{"compound": "tetragonal TaCo3Zn2", "space_group": "P4/mmm, no. 123", "method": "PET-OMat-S (machine-learned potential)", "formation energy [eV/atom]": -0.1}
{"compound": "columbite MgNb2O6", "method": "MACE-MPA-0 (machine-learned potential)", "formation energy [eV/atom]": -2.8, "experiment": "formation enthalpy -2576 kJ/mol (powder, DSC heat of reaction of MgO with Nb2O5)"}